1. GeIn2STe2 in #156: r2SCAN (remark: without LO-TO splitting) highest zone-center phonon frequency 200 cm-1
2. silver copper indium telluride AgCuIn2Te4 in #121: PBEsol elastic constant C44 23.85 GPa, Poisson's ratio (Hill average) 0.341, longitudinal speed of sound in a polycrystal 3.414 km/s, transverse speed of sound in a polycrystal 1.678 km/s, elastic Debye temperature 178.1 K
3. D022 vanadium trialuminide in #139: HSE06 lowest optical phonon at the zone centre (negative if imaginary) 227.3 cm⁻¹
4. scandium indium silver selenide Sc3In2AgSe8 in #160: PBEsol formation energy -1.1 eV/atom
5. Ba2AuIn3 intermetallic in #8, P = 2 GPa: PBEsol lowest optical phonon at the zone centre (negative if imaginary) 49.28 cm⁻¹
6. rubidium potassium iodide Rb3KI4 in #65: r2SCAN longest distance from K to its first shell of neighbours 3.608 Å
7. MoWSe4 in P-6m2: r2SCAN+D3(BJ) volume 20 Å³/atom
8. mercury magnesium selenide HgMg3Se4 in #38: r2SCAN volume 27 Å³/atom
9. LiBF4 in Cmcm: r2SCAN+D3(BJ)-ATM volume 10 Å³/atom; vs expt.: LiBF4 (P3121): volume = 12.67 Å³/atom (200 K, diffraction)
10. zinc mercury telluride ZnHg3Te4 in #160: r2SCAN+rVV10 (remark: doubtful: it includes the strain energy of another functional's geometry) formation energy -0.2 eV/atom
11. NbS2Te2Zr in #8: r2SCAN+D3(BJ) mean distance from the Nb site to its 3 nearest neighbours 2.484 Å
12. CoSiO3 in Pmma: r2SCAN+rVV10 hole mass (harmonic mean over directions) 2.752 m_e, largest spin moment on one atom 2.601 μB
13. ceria (cerium(IV) oxide), +1.5% uniaxial deformation along [001]: r2SCAN density 7.062 g/cm³, mean distance to the nearest neighbour 2.360 Å, shortest distance from Ce to its first shell of neighbours 2.360 Å, longest distance from Ce to its first shell of neighbours 2.360 Å, mean transverse strain -0.333 %; vs expt.: unstrained CeO2 (Fm-3m): density = 7.3 g/cm³ (given as specific gravity)
14. N (elemental nitrogen) in #15, [001] axis strained by +2%, remaining dimensions unchanged: revPBE0 computed band gap 10.5 eV; vs expt.: N2 (Pa-3): optical gap = 8.5 eV (film, 6 K, VUV absorption)
15. Sc2HfMn intermetallic in #123: PBEsol volume 19 Å³/atom
16. CInOSc in #166: PBEsol lowest optical phonon at the zone centre (negative if imaginary) 67.72 cm⁻¹
17. platinum germanide Pt5Ge in #12: PET-OMat-S (machine-learned potential) lowest optical phonon at the zone centre (negative if imaginary) 49.91 cm⁻¹
18. BrLaO2Pb in #107: HSE12s computed smallest direct gap 4.251 eV
19. lutetium rhodium germanide Lu2Rh3Ge in #166: HSE06 computed band gap 0.0 eV
20. Ag2CdSiTe4 in I-42m: PBEsol shear modulus (Hill average) 15.03 GPa, Young's modulus (Hill average) 40.86 GPa, elastic constant C11 61.29 GPa, elastic constant C12 41.77 GPa, elastic constant C13 42.31 GPa
21. LaScPt2Zn intermetallic in #119, biaxial ε∥ = +3%, (001) plane: HSE06 computed band gap 0.0 eV
22. Ba2ZnCu intermetallic in #123: r2SCAN volume 32 Å³/atom
23. LuCuOS in P4/nmm, at 5 GPa: DD-RSH-CAM computed smallest direct gap 3.422 eV
24. CHfSbTa in #187: HSE03+SOC volume 16 Å³/atom